First-principles data

| compound | symmetry | case | method | remark | result | experimental value |
|---|---|---|---|---|---|---|
| TiMoSe4 | P-3m1 | - | rev-vdW-DF2 | - | atomic volume 21.1 Å³/atom | - |
| MoB₂ | #194 | at a pressure of 16 GPa | rSCAN | - | mean density of states in a window of roughly ±0.4 eV centred on E_F 0.254 states/eV per atom | - |
| YScInN₃ | #156 | -1.5% (0001) biaxial strain | DFT (PBE) | - | wavenumber of the lowest-lying optical phonon at the Brillouin zone centre (negative if imaginary) 100.7 1/cm; ε_∞ (isotropic average) 9.296 | - |
| Li₂AgTl | #225 | cell parameters taken from Li₂AgSn | DFT (PBE) | - | bulk modulus K 41 GPa | - |
| In2AlPAs2 | I-4m2 | - | DFT-LDA | without LO-TO splitting | top zone-centre optical mode 362 1/cm | - |
| Ti₂N₂O | #36 | - | MACE-MPA-0 (machine-learned potential) | - | wavenumber of the lowest-lying optical phonon at the Brillouin zone centre (negative if imaginary) 79.64 1/cm | - |
| CdMnSe₂ | #8 | - | DFT (PBEsol) | - | largest local magnetic moment (spin contribution) 4.141 Bohr magnetons | - |
| TaNbCN | #156 | - | PET-OMat-S (machine-learned potential) | without LO-TO splitting | top zone-centre optical mode 595 1/cm | - |
| Cd2Zn3S3Se2 | R3m | - | DFT (PBE) | - | length of lattice vector a 4.050 Å; unit-cell parameter c 50.32 Å; mass density 4.704 g/cc; average nearest-neighbor distance ⟨d_NN⟩ 2.436 Å | - |
| NaFeO₂ | #12 | +2% (001) biaxial strain | AM05 | - | net magnetization 0.00 μB per atom | unstrained NaFeO2 (R-3m): saturation moment per atom 1.25 μB (in a saturating field, pulsed-field magnetization to 25 T) |
| LuNaSSe | #109 | +0.5% uniaxial strain parallel to [110] | DFT (PBE) | - | length of lattice vector a 5.620 Å; unit-cell parameter c 11.70 Å; mass density 5.553 g/cc; average nearest-neighbor distance ⟨d_NN⟩ 2.732 Å; shortest S–neighbor distance in the first coordination shell 2.656 Å; distance from sulfur to the furthest atom in its first coordination sphere 2.999 Å | - |
| B2 TiRu | #221 | -2.4% (001) biaxial strain | r2SCAN meta-GGA | - | atomic volume 14.0 Å³/atom | unstrained TiRu (Pm-3m): volume 14.47 Å³/atom (diffraction) |
| MgSnN₂ | #156 | cell parameters taken from MgGeN₂ | DFT (PBEsol) | without LO-TO splitting | top zone-centre optical mode 762 1/cm | - |
| Si₆C | #160 | -0.75% uniaxial strain parallel to [112̄0] | DFT (PBEsol) | - | mean density of states in a window of roughly ±0.4 eV centred on E_F 0.117 states/eV per atom; elastic strain energy 0.381 meV atom⁻¹; uniaxial tensile stress (negative in compression) -0.942 GPa | - |
| Tl4MnBiF9 | Pmc21 | - | PBE+U | - | largest local magnetic moment (spin contribution) 4.670 Bohr magnetons | - |
| Sn₃N₄ | #220 | - | GLLB-SC | - | calculated E_g^dir 0.980 eV | Sn3N4 (γ, spinel, Fd-3m): band gap 1.6 eV (direct, approximate) |
| Ge₂As₂Te₅ | #156 | - | PET-OMat-S (machine-learned potential) | doubtful: it includes the strain energy of another functional's geometry | energy relative to the P3̄m1 ordering with 29% unlike pairs 8.789 meV atom⁻¹ | - |
| Ga₃PAsSb | #156 | cell parameters taken from In₃PAsSb | DFT (PBEsol) | - | wavenumber of the lowest-lying optical phonon at the Brillouin zone centre (negative if imaginary) 51.13 1/cm | - |
| Hf₂N₂O | #15 | - | MACE-MPA-0 (machine-learned potential) | - | ΔE_f -2.29 eV per atom | - |
| AgTe | #225 | - | DFT (PBE) | - | ΔE_f -0.01 eV per atom | - |
| PbGe7 | P3m1 | - | PET-OMAD-S (machine-learned potential) | - | elastic stiffness c44 24.45 GPa | - |
| MgZnSe₂ | #186 | at a pressure of 2 GPa | DFT-LDA | - | length of lattice vector a 3.999 Å; unit-cell parameter c 13.16 Å; mass density 4.512 g/cc; average nearest-neighbor distance ⟨d_NN⟩ 2.425 Å; shortest Mg–neighbor distance in the first coordination shell 2.479 Å; distance from magnesium to the furthest atom in its first coordination sphere 2.524 Å | - |
| hcp Ag | P63/mmc | - | DFT (PBEsol) | - | atomic volume 16.6 Å³/atom | volume 17.81 Å³/atom (diffraction) |
| dhcp Pd | - | - | DFT (PBEsol) | - | atomic volume 14.6 Å³/atom | Pd (Fm-3m): volume 14.75 Å³/atom (diffraction) |
| Ti2Ni | Fd-3m | -1.2% uniaxial strain along [001] | MEAM (force field) | - | atomic volume 15.0 Å³/atom | unstrained Ti2Ni (Fd-3m): volume 14.94 Å³/atom (diffraction) |
| WMoS₂Se₂ | #164 | -0.5% uniaxial strain parallel to [11̄00] | r2SCAN+D3(BJ) | - | direction-averaged hole mass m_h (harmonic mean) 1.129 m_0; elastic strain energy 0.347 meV atom⁻¹; uniaxial tensile stress (negative in compression) -1.047 GPa | - |
| H₂FeO₂ | - | atomically thin sheet, biaxial strain ε_∥ = -1% | r2SCAN meta-GGA | - | electron affinity (EA) 1.07 eV | - |
| Zr2Si3C5 | P3m1 | - | PET-OMat-S (machine-learned potential) | - | bulk modulus K 163 GPa | - |
| SiGe | #6 | - | GFN1-xTB (tight binding) | - | atomic volume 23.1 Å³/atom | - |
| Na₂Pb₂Cl₃I₃ | #115 | - | DFT (PBE) | - | direction-averaged hole mass m_h (harmonic mean) 0.655 m_0 | - |
| hexagonal BN | - | - | LDA (VWN) | - | calculated E_g^dir 3.414 eV | BN (hexagonal (layered), P63/mmc): smallest direct gap 6.42 eV (film, 300 K, photocurrent excitation spectroscopy) |
| BaSnHfTiO₆ | #216 | - | r2SCAN meta-GGA | - | wavenumber of the lowest-lying optical phonon at the Brillouin zone centre (negative if imaginary) -151.0 1/cm | - |